Computed values

hafnium silicate (HfSiO₄) (space group I4₁/amd, No. 141), under biaxial strain of +3% in the (001) plane by LDA => theoretical smallest direct gap 5.392 eV
lead hafnate (PbHfO₃) (space group C2/m, No. 12) by HSE06 => theoretical smallest direct gap 3.853 eV [measured: PbHfO3 (perovskite, Pbam): band gap = 3.4 eV (optical measurement)]
Al₃BN₂P₂ (space group P-4m2, No. 115) by PBEsol => theoretical smallest direct gap 0.347 eV
wurtzite aluminum antimonide, under biaxial strain of -0.75% in the (0001) plane by r2SCAN => theoretical smallest direct gap 1.492 eV [measured: unstrained AlSb (F-43m): smallest direct gap = 2.21 eV (298 K)]
MgHgS₂ (magnesium mercury sulfide) (space group P3m1, No. 156), +2.25% [1-100] uniaxial strain by HSE06 => theoretical smallest direct gap 1.445 eV, energy relative to the unstrained cell 2.056 meV/atom, uniaxial stress, positive in tension 1.229 GPa
α-strontium aluminate by LDA => theoretical smallest direct gap 4.207 eV [measured: band gap = 6.5 eV]
Ba2ScO3F (space group P4/nmm), -2.4% uniaxial strain along [001], other dimensions held by HSE06 => theoretical smallest direct gap 5.320 eV, energy relative to the unstrained cell 4.174 meV/atom, uniaxial stress, positive in tension -3.478 GPa
Al₄PAsSb₂ (space group P-4m2, No. 115) by r2SCAN-L => theoretical smallest direct gap 0.941 eV